First-principles data

At the HSE level, Sr₄SnTe₅ [R3̄m, no. 166] (remark: without LO-TO splitting) shows a highest phonon wavenumber at q = 0 (without LO–TO splitting) of 161 cm⁻¹.
At the rev-vdW-DF2 level, YSI [Pmmn, no. 59] (remark: without LO-TO splitting) shows a highest phonon wavenumber at q = 0 (without LO–TO splitting) of 310 cm⁻¹.
At the HSE06+D3 level, PbBrI [R-3m] (+2% biaxial strain in the (0001) plane, other dimensions held) (remark: without LO-TO splitting) shows a highest phonon wavenumber at q = 0 (without LO–TO splitting) of 125 cm⁻¹.
At the GGA-PBEsol level, RuRh₃ [P6̄m2, no. 187] (remark: without LO-TO splitting) shows a highest phonon wavenumber at q = 0 (without LO–TO splitting) of 260 cm⁻¹.
At the PET-OMat-S (machine-learned potential) level, NaSrP [P4/nmm, no. 129] (remark: without LO-TO splitting) shows a highest phonon wavenumber at q = 0 (without LO–TO splitting) of 260 cm⁻¹.
At the r²SCAN level, MgCd₂ZnS₄ [Pmm2, no. 25] (remark: without LO-TO splitting) shows a highest phonon wavenumber at q = 0 (without LO–TO splitting) of 348 cm⁻¹.
At the r²SCAN level, Ga₂AlNAs₂ [I4̄m2, no. 119] (at a pressure of 10 GPa) (remark: without LO-TO splitting) shows a highest phonon wavenumber at q = 0 (without LO–TO splitting) of 515 cm⁻¹.
According to GGA-PBEsol, Mg2SiO4 [Cmc21] (at 10 GPa) (remark: without LO-TO splitting) has a highest phonon wavenumber at q = 0 (without LO–TO splitting) of 918 cm⁻¹. In experiments on Mg2SiO4 (Fd-3m) at ambient pressure, the highest zone-centre phonon is 834 cm⁻¹ (Raman).
According to AM05, Nb₂VMo [Fm3̄m, no. 225] (remark: without LO-TO splitting) has a highest phonon wavenumber at q = 0 (without LO–TO splitting) of 261 cm⁻¹.
According to r²SCAN, CdZn₂Te₃ [Cc, no. 9] (-1.5% (001) biaxial strain) (remark: without LO-TO splitting) has a highest phonon wavenumber at q = 0 (without LO–TO splitting) of 187 cm⁻¹.
According to SG4, CsBrF₆ [R3̄m, no. 166] (+0.75% (112̄0) biaxial strain) (remark: without LO-TO splitting) has a highest phonon wavenumber at q = 0 (without LO–TO splitting) of 546 cm⁻¹. Experimentally, unstrained CsBrF6 (R-3) has a highest zone-centre phonon of 562 cm⁻¹ (powder, Raman).
At the GGA-PBEsol level, NaRhF6 [R-3] (remark: without LO-TO splitting) shows a highest phonon wavenumber at q = 0 (without LO–TO splitting) of 640 cm⁻¹.
At the HSE level, high-pressure clinoenstatite (MgSiO₃) [C2/c, no. 15] (-0.75% (001) biaxial strain) (remark: without LO-TO splitting) shows a highest phonon wavenumber at q = 0 (without LO–TO splitting) of 1083 cm⁻¹. In the lab, unstrained MgSiO3 (R-3) shows a highest zone-centre phonon of 802 cm⁻¹ (powder, 293 K, Raman spectroscopy).
According to r²SCAN, In₃Al₂P₄Sb [R3m, no. 160] (remark: without LO-TO splitting) has a highest phonon wavenumber at q = 0 (without LO–TO splitting) of 433 cm⁻¹.
At the HSE level, YMn₂Pb₂ [I4/mmm, no. 139] (remark: not the ground state; without LO-TO splitting) shows a highest phonon wavenumber at q = 0 (without LO–TO splitting) of 186 cm⁻¹.
According to PET-MAD-S 1.6+D3(BJ) (machine-learned potential), BeNbOsGa [F4̄3m, no. 216] (remark: without LO-TO splitting) has a highest phonon wavenumber at q = 0 (without LO–TO splitting) of 270 cm⁻¹.